Simulation summary

Formula  Space group  System  Theory  Result  experimental value
Cs<sub>4</sub>BiNbBr<sub>12</sub>  R-3m  -  PET-OMat-S (machine-learned potential)  compression modulus 4 GPa  -
CsCl-type MgAg  -  at 4 GPa  DFT (PBE)  N(E) within ~0.2 eV of E<sub>F</sub> 0.284 states/eV per atom; average v<sub>F</sub> 12.88 10⁵ m/s  -
K<sub>4</sub>SrSe<sub>2</sub>F<sub>2</sub>  P4/mmm  -  PBE+D3(BJ)  mean atomic volume 36.0 Å³ per atom  -
Ni<sub>2</sub>V<sub>2</sub>N  P4/mmm  -  SevenNet-0 (machine-learned potential)  compression modulus 221 GPa  -
NaMo<sub>6</sub>Se<sub>8</sub>  R-3  -  GFN1-xTB (tight binding)  mean atomic volume 20.2 Å³ per atom  volume 20.66 Å³/atom (300 K, diffraction)
NaI  Fm-3m  at 1.5 GPa  SevenNet-l3i5 (machine-learned potential)  mean atomic volume 32.1 Å³ per atom  NaI (Fm-3m) at ambient pressure: volume 33.90 Å³/atom (diffraction)
TiCu  P3m1  -  vdW-DF-C09  N(E) within ~0.2 eV of E<sub>F</sub> 1.087 states/eV per atom  -
ordered SrHf<sub>0.5</sub>Ti<sub>0.5</sub>O<sub>3</sub>  P4/mmm  +1.5% uniaxial strain along [110]  DFT (PBEsol)  strain energy 2.645 meV per atom; uniaxial tensile stress (negative in compression) 4.502 GPa  -